Simulation summary

MgPd2Ag [I4/mmm], (213) surface by r2SCAN -> work function 4.3 eV
CaB2C14 [Cmm2, #35] by r2SCAN, at 300 K with vibrations -> vibrationally corrected r²SCAN volume at 300 K 11.40 Å3/atom
hafnium tantalum antimonide (HfTa2Sb) [P4_2/mmc, #131] by r2SCAN+rVV10 -> shear modulus G 49 GPa, Young's modulus E 133 GPa
wurtzite ZnS [P63mc], temperature: 300 by HSE06 -> lattice contribution to the thermal conductivity at 300 K, maximum over all directions (Boltzmann transport, HSE06) 36.61 W/(m K), average lattice thermal conductivity without isotope scattering at 300 K from the Boltzmann transport equation using HSE06 39.05 W/(m K), proportion of heat-carrying phonon scattering due to 4-phonon interactions at 300 K (Peierls-Boltzmann equation, HSE06 hybrid functional) 19.8 %, MFP below which phonons contribute 50% of κ_lat at 300 K (HSE06, BTE) 363.4 nm, κ_lat (a axis, 300 K, HSE06 BTE) 35.35 W/(m K), κL along b at 300 K (BTE, HSE06) 35.35 W/(m K) [experiment: ZnS (wurtzite, P63mc): thermal conductivity = 27 W/(m K) (in the basal plane)]
BN [Amm2, #38] by HSE06 -> mean atomic volume 8 Å3/atom [experiment: BN (F-43m): volume = 5.91 Å³/atom (diffraction)]
sodium fluoride (NaF3) [P-3c1, #165] by r2SCAN -> calculated energy band gap 2.5 eV
MnBe3 intermetallic [P6_3/mmc, #194] by r2SCAN -> ΔEf -0.1 eV/atom
thallium copper hafnium telluride (TlCuHfTe3) [Pnma, #62] by r2SCAN+rVV10 -> ΔEf -0.6 eV/atom
lead tin tungsten oxide (PbSnW2O8) [P2_1, #4] by r2SCAN+rVV10 -> density 7.13 g cm⁻³, decomposition energy ΔEd (compound minus competing phases) 49 meV/atom, atomization energy per atom 5.89 eV/atom
calcium lanthanum indium oxide (CaLaInO2) [I4mm, #107] by r2SCAN, from the optical spectrum -> intraband plasma frequency 4.08 eV
InGeSiAs [Pmn2_1, #31] by r2SCAN, of the electrons alone, at long wavelengths -> birefringence δ 0.164, index of refraction (n) 3.641
SrMg3Zn2 intermetallic [P6/mmm, #191] by r2SCAN -> mean atomic volume 24 Å3/atom